Computed values

* Cd₃Zr in Pm3̄m: DFT-LDA (remark: doubtful: it includes the strain energy of another functional's geometry) formation energy from the elements -0.14 eV per atom
* FeC₄O₄ in Ibam: rev-vdW-DF2 directionally averaged hole effective mass (harmonic mean) 2.425 mₑ
* Cd₆Hg₂S₇Se in P3m1: r²SCAN threshold energy for strong absorption (10 per micrometer) 2.719 eV, optical reflectivity at a wavelength of 589 nm 19.62 %, refractive index at 589 nm 2.558, extinction coefficient k at 589 nm 0.267, refractive index at 193 nm 2.444, extinction coefficient k at 193 nm 1.184
* LaAlTiO5 in C2/c: HSE threshold energy for strong absorption (10 per micrometer) 5.991 eV, optical reflectivity at a wavelength of 589 nm 10.78 %, refractive index at 589 nm 1.978, extinction coefficient k at 589 nm 0.000, refractive index at 193 nm 2.661, extinction coefficient k at 193 nm 0.286
* Zn₂HgCdTe₄ in Pm, Pm-type order, 46% pairs of dissimilar atoms: r²SCAN cell volume per atom 31.8 Å³/atom
* Ni₂Cr₃ in P4/mmm: GGA-PBEsol (remark: doubtful) formation energy from the elements 0.25 eV per atom
* K₃AsP₂ in C2/c, ε_[100] = -0.8%, uniaxial: HSE (remark: doubtful) directionally averaged hole effective mass (harmonic mean) 2.037 mₑ
* AlInPt₆ in P4/mmm: PET-OMat-S (machine-learned potential) K_0 195 GPa
* Sc₂GeN in P6₃/mmc: vdW-DF2 (remark: doubtful: it includes the strain energy of another functional's geometry) formation energy from the elements -1.40 eV per atom
* Ta₂Mg₄O₉ in P321: DFT-LDA (remark: doubtful) electron band mass 1.78 mₑ
* W₂CrCN₂ in I4/mmm: PET-OMat-S (machine-learned potential) K_0 321 GPa
* Al₄Co₂Sc₃ in P6̄, ferromagnetic: r²SCAN formation energy from the elements -0.51 eV per atom
* TiPdSi2 in P4/mmm: r²SCAN cell volume per atom 14.0 Å³/atom
* MnFe5PtCo in Amm2, at 7.5 GPa: GGA-PBEsol cell volume per atom 11.4 Å³/atom
* In₃YLa₂Te₆ in C2/m: GGA-PBEsol formation energy from the elements -0.98 eV per atom
* chalcopyrite GaAgS₂ in I4̄2d, +0.8% biaxial strain parallel to (100): GGA-PBEsol directionally averaged hole effective mass (harmonic mean) 0.355 mₑ, energy relative to the unstrained structure 0.501 meV per atom, average in-plane stress (tensile positive) 0.518 GPa
* InCoSc₃ in P6₃/mmc: MACE-MPA-0 (machine-learned potential) lowest q = 0 optical phonon frequency ν_opt (minus sign if imaginary) -46.07 cm^-1
* Pt6Cu8SnPb in P-1, -0.5% biaxial strain in the (001) plane: r²SCAN longest Pt–neighbour distance in the first coordination sphere 2.856 Å, strain perpendicular to the (001) plane 0.555 %
* CeSF in P4/nmm, -0.75% biaxial strain parallel to (001): GGA-PBEsol computed band gap 0.00 eV [measured: unstrained CeSF (P4/nmm): optical gap 2.08 eV (at an unstated temperature, by optical spectroscopy)]
* Sr2AuSn in Amm2: GGA-PBEsol N(E) within ~0.2 eV of E_F 0.798 states/eV per atom, average band velocity magnitude at E_F 3.307 10⁵ m/s, arithmetic mean of the Voigt and Reuss shear moduli 14.29 GPa, modulus of elasticity (Hill average) 37.97 GPa, ν (Hill average) 0.329, longitudinal wave velocity of the polycrystalline aggregate 2.946 km s⁻¹
* 2H-TaSe₂, ε_[11̄00] = -1.2%, uniaxial: r²SCAN+D3(BJ) cell volume per atom 22.1 Å³/atom [measured: unstrained TaSe2 (P63/mmc): volume 21.58 Å³/atom (diffraction)]
* Mo₃TaS₇Se in Cm: BEEF-vdW N(E) within ~0.4 eV of E_F 0.284 states/eV per atom
* Zn₂CuRu in P4/mmm: PET-OMAD-S (machine-learned potential) elastic stiffness constant C44 120.7 GPa, ν (Hill average) 0.304, longitudinal wave velocity of the polycrystalline aggregate 5.282 km s⁻¹, polycrystalline transverse sound velocity 2.804 km s⁻¹, elastic Debye temperature θ_D 399.9 K
* Sn₄C₂TeSe in P6̄m2, at p = 6 GPa: r²SCAN cell volume per atom 19.1 Å³/atom
* post-perovskite Fe₂O₃, (001)-plane biaxial strain: -2.4%, cell clamped out of plane: PBEsol+DMFT computed band gap 3.00 eV [measured: unstrained Fe2O3 (hematite (corundum type), R-3c): band gap 2.0 eV (literature experiment)]
* InRhFeHf in F4̄3m: MACE-MPA-0 (machine-learned potential) cell volume per atom 16.3 Å³/atom
* Zr2WSi2 in P4/mbm, +0.8% biaxial strain in the (001) plane: TM optical reflectivity at a wavelength of 589 nm 51.95 %, refractive index at 589 nm 3.575, extinction coefficient k at 589 nm 2.971, refractive index at 193 nm 2.331, extinction coefficient k at 193 nm 2.455
* ScO₂ in C2/m: HSE computed smallest valence-to-conduction band gap at the same k-point 5.406 eV
* Hf₃Pb₂BaO₉ in Cmmm: BEEF-vdW cell volume per atom 14.6 Å³/atom
* Ta3MoCo2Cu2 in P4mm: SevenNet-l3i5 (machine-learned potential) (remark: without LO-TO splitting) ω_max(Γ) 258 cm^-1
* TlBr2I in P63/mmc: r²SCAN cell volume per atom 49.5 Å³/atom
* TaFeBa₂O₆ in P4/mmm, P4/mmm-type order, 33% pairs of dissimilar atoms: r²SCAN cell volume per atom 13.5 Å³/atom